Simulation summary

In5 Sb3 Sn1 Te1 (space group P1, no. 1), -1.2% [010] uniaxial strain
functional: r²SCAN
a: 6.602 Å
b: 7.967 Å
lattice constant c: 8.099 Å
ρ_calc: 5.534 g/cm3
average distance from each atom to its closest neighbor: 2.817 Å
shortest Sb–neighbor distance in the first coordination shell: 2.823 Å

Ba2 Co1 Ga1 (space group R3m, no. 160), -0.5% [11-20] uniaxial strain
functional: r²SCAN
a: 4.297 Å
lattice constant c: 26.80 Å
ρ_calc: 4.708 g/cm3
average distance from each atom to its closest neighbor: 2.889 Å
shortest Co–neighbor distance in the first coordination shell: 2.473 Å
maximum distance from Co to its first-shell neighbors: 2.481 Å

Te2 V1 (space group P-6m2, no. 187), ε_biax = -1% in the (0001) plane
functional: r²SCAN+rVV10
a: 3.568 Å
lattice constant c: 21.73 Å
ρ_calc: 6.363 g/cm3
average distance from each atom to its closest neighbor: 2.699 Å
shortest V–neighbor distance in the first coordination shell: 2.699 Å
maximum distance from V to its first-shell neighbors: 2.699 Å

Cu1 Fe1 N1 (space group P4/nmm, no. 129), P = 12 GPa
functional: r²SCAN
a: 2.785 Å
lattice constant c: 7.474 Å
ρ_calc: 7.641 g/cm3
average distance from each atom to its closest neighbor: 1.950 Å
shortest Fe–neighbor distance in the first coordination shell: 1.969 Å
maximum distance from Fe to its first-shell neighbors: 2.144 Å

HgCd4STe4 (space group R3m), +1.6% biaxial strain in the (0001) plane
functional: r²SCAN
a: 4.620 Å
lattice constant c: 54.92 Å
ρ_calc: 5.853 g/cm3
average distance from each atom to its closest neighbor: 2.766 Å
shortest Hg–neighbor distance in the first coordination shell: 2.835 Å
maximum distance from Hg to its first-shell neighbors: 2.840 Å

SnGeO4 (space group I-4m2), at 10 GPa
functional: r²SCAN
a: 3.810 Å
lattice constant c: 9.472 Å
ρ_calc: 6.168 g/cm3
average distance from each atom to its closest neighbor: 1.893 Å
shortest O–neighbor distance in the first coordination shell: 1.843 Å
maximum distance from O to its first-shell neighbors: 2.076 Å

As1 B2 N1 (space group P-4m2, no. 115), -1.6% [001] uniaxial strain
functional: HSE06
a: 2.982 Å
lattice constant c: 4.199 Å
ρ_calc: 4.917 g/cm3
average distance from each atom to its closest neighbor: 1.768 Å
shortest N–neighbor distance in the first coordination shell: 1.702 Å
maximum distance from N to its first-shell neighbors: 1.702 Å

Mo1 S8 Ti1 W2 (space group P3m1, no. 156)
functional: r²SCAN+rVV10
a: 3.206 Å
lattice constant c: 24.75 Å
ρ_calc: 5.790 g/cm3
average distance from each atom to its closest neighbor: 2.410 Å

Bi1 Sb3 Se4 Te2 (space group Pm, no. 6)
functional: r²SCAN+D3(BJ)
a: 7.208 Å
b: 4.133 Å
lattice constant c: 10.20 Å
ρ_calc: 6.437 g/cm3
average distance from each atom to its closest neighbor: 2.811 Å
β angle of the conventional unit cell: 103.5 degrees

Au1 Ga1 Zr1 (space group C2/m, no. 12)
functional: r²SCAN
a: 10.10 Å
b: 4.317 Å
lattice constant c: 6.588 Å
ρ_calc: 10.83 g/cm3
average distance from each atom to its closest neighbor: 2.658 Å
β angle of the conventional unit cell: 130.2 degrees

Al2 Co3 V1 (space group P4/mmm, no. 123)
functional: r²SCAN
a: 2.845 Å
lattice constant c: 8.620 Å
ρ_calc: 6.705 g/cm3
average distance from each atom to its closest neighbor: 2.452 Å
mean V–neighbor distance (8 nearest neighbors): 2.444 Å

As2 Mg2 P1 Sb1 Si2 (space group C2, no. 5), ε_biax = -3% in the (001) plane
functional: r²SCAN
a: 11.82 Å
b: 5.797 Å
lattice constant c: 6.134 Å
ρ_calc: 3.623 g/cm3
average distance from each atom to its closest neighbor: 2.369 Å
shortest P–neighbor distance in the first coordination shell: 2.236 Å

Al1 Ga1 Te3 (space group Cc, no. 9), ε_biax = -1% in the (100) plane
functional: HSE06
a: 7.437 Å
b: 12.53 Å
lattice constant c: 7.350 Å
ρ_calc: 4.984 g/cm3
average distance from each atom to its closest neighbor: 2.589 Å
shortest Te–neighbor distance in the first coordination shell: 2.548 Å

Al2 S5 Se1 Zn3 (space group R3, no. 146), ε_biax = -0.5% in the (0001) plane
functional: r²SCAN
a: 6.604 Å
lattice constant c: 18.43 Å
ρ_calc: 3.503 g/cm3
average distance from each atom to its closest neighbor: 2.297 Å
shortest S–neighbor distance in the first coordination shell: 2.262 Å
maximum distance from S to its first-shell neighbors: 2.388 Å

Al5 Hf1 (space group Cmmm, no. 65), +2% [001] uniaxial strain
functional: r²SCAN
a: 4.001 Å
b: 12.47 Å
lattice constant c: 4.030 Å
ρ_calc: 5.175 g/cm3
average distance from each atom to its closest neighbor: 2.829 Å
shortest Hf–neighbor distance in the first coordination shell: 2.839 Å

NbPtAl2 (space group P4/mmm), +0.75% uniaxial strain along [001]
functional: r²SCAN
a: 2.909 Å
lattice constant c: 7.342 Å
ρ_calc: 9.139 g/cm3
average distance from each atom to its closest neighbor: 2.702 Å
shortest Nb–neighbor distance in the first coordination shell: 2.877 Å
maximum distance from Nb to its first-shell neighbors: 2.909 Å

Mg3 O5 Zn2 (space group C2/m, no. 12), ε_biax = -1.5% in the (010) plane
functional: HSE06
a: 9.780 Å
b: 3.021 Å
lattice constant c: 7.215 Å
ρ_calc: 5.079 g/cm3
average distance from each atom to its closest neighbor: 2.076 Å
shortest Mg–neighbor distance in the first coordination shell: 2.065 Å

S1 Se3 Ti1 W1 (space group P3m1, no. 156)
functional: r²SCAN+rVV10
a: 3.352 Å
lattice constant c: 12.77 Å
ρ_calc: 6.695 g/cm3
average distance from each atom to its closest neighbor: 2.501 Å

Cd1 Hg1 S4 Zn2 (space group Cm, no. 8), P = 2 GPa
functional: HSE06
a: 14.61 Å
b: 3.946 Å
lattice constant c: 6.897 Å
ρ_calc: 5.380 g/cm3
average distance from each atom to its closest neighbor: 2.381 Å
shortest Hg–neighbor distance in the first coordination shell: 2.513 Å

GeSi2 (space group I41/amd), +0.8% biaxial strain in the (001) plane
functional: r²SCAN
a: 3.928 Å
lattice constant c: 16.41 Å
ρ_calc: 3.380 g/cm3
average distance from each atom to its closest neighbor: 2.381 Å
shortest Si–neighbor distance in the first coordination shell: 2.369 Å
maximum distance from Si to its first-shell neighbors: 2.405 Å

Au1 Fe2 Rh1 (space group C2/m, no. 12)
functional: r²SCAN
a: 5.487 Å
b: 5.491 Å
lattice constant c: 3.728 Å
ρ_calc: 12.17 g/cm3
average distance from each atom to its closest neighbor: 2.690 Å
mean Rh–neighbor distance (12 nearest neighbors): 2.709 Å

Al3 As2 B1 N2 (space group Cm, no. 8)
functional: r²SCAN
a: 12.48 Å
b: 3.411 Å
lattice constant c: 5.893 Å
ρ_calc: 4.009 g/cm3
average distance from each atom to its closest neighbor: 1.888 Å
β angle of the conventional unit cell: 117.1 degrees

Pb2 S1 Sn1 Te2 (space group P3m1, no. 156), P = 3 GPa
functional: r²SCAN
a: 4.370 Å
lattice constant c: 10.66 Å
ρ_calc: 7.729 g/cm3
average distance from each atom to its closest neighbor: 3.041 Å
shortest Pb–neighbor distance in the first coordination shell: 2.965 Å
maximum distance from Pb to its first-shell neighbors: 3.193 Å

Br6 Rb2 Zr1 (space group Fm-3m, no. 225)
functional: r²SCAN
a: 10.77 Å
ρ_calc: 3.943 g/cm3
average distance from each atom to its closest neighbor: 2.894 Å

Au1 Ir1 S2 (space group R-3m, no. 166), +2% [0001] uniaxial strain
functional: HSE06
a: 3.565 Å
lattice constant c: 21.08 Å
ρ_calc: 9.731 g/cm3
average distance from each atom to its closest neighbor: 2.345 Å
shortest Au–neighbor distance in the first coordination shell: 2.337 Å
maximum distance from Au to its first-shell neighbors: 2.337 Å

Al1 Hg1 I1 S1 (space group P3m1, no. 156)
functional: PBEsol
a: 3.724 Å
lattice constant c: 9.557 Å
ρ_calc: 5.590 g/cm3
average distance from each atom to its closest neighbor: 2.707 Å
average nearest-neighbor distance for iodine atoms: 2.457 Å

baddeleyite-type NbNO (space group P21/c)
functional: r²SCAN
a: 4.982 Å
b: 5.040 Å
lattice constant c: 5.196 Å
ρ_calc: 6.348 g/cm3
average distance from each atom to its closest neighbor: 2.008 Å
β angle of the conventional unit cell: 99.71 degrees
experiment: a = 4.97, b = 5.033, c = 5.193 Å (298 K, X-ray diffraction, on the paper's own axes)

Cu1 Ti1 W1 (space group P4/nmm, no. 129), ε_biax = +3.6% in the (110) plane
functional: r²SCAN
a: 3.162 Å
lattice constant c: 9.150 Å
ρ_calc: 10.74 g/cm3
average distance from each atom to its closest neighbor: 2.606 Å
shortest Ti–neighbor distance in the first coordination shell: 2.622 Å
maximum distance from Ti to its first-shell neighbors: 2.841 Å

Ge3 Si4 Sn1 (space group Cm, no. 8), ε_biax = -2% in the (001) plane
functional: PBEsol
a: 14.03 Å
b: 3.924 Å
lattice constant c: 6.613 Å
ρ_calc: 4.114 g/cm3
average distance from each atom to its closest neighbor: 2.385 Å
shortest Ge–neighbor distance in the first coordination shell: 2.346 Å

La2CrMoO8 (space group C2)
functional: PBEsol
a: 7.214 Å
b: 11.60 Å
lattice constant c: 5.092 Å
ρ_calc: 5.779 g/cm3
average distance from each atom to its closest neighbor: 1.889 Å
β angle of the conventional unit cell: 131.7 degrees

Cd1 Mg2 O4 Zn1 (space group R3m, no. 160), +1% [0001] uniaxial strain
functional: PBEsol
a: 3.057 Å
lattice constant c: 30.81 Å
ρ_calc: 5.800 g/cm3
average distance from each atom to its closest neighbor: 2.152 Å
shortest O–neighbor distance in the first coordination shell: 2.113 Å
maximum distance from O to its first-shell neighbors: 2.333 Å

Al2 Ga1 N3 (space group P63mc, no. 186), P = 12 GPa
functional: r²SCAN
a: 3.079 Å
lattice constant c: 14.89 Å
ρ_calc: 4.500 g/cm3
average distance from each atom to its closest neighbor: 1.868 Å
shortest Al–neighbor distance in the first coordination shell: 1.861 Å
maximum distance from Al to its first-shell neighbors: 1.867 Å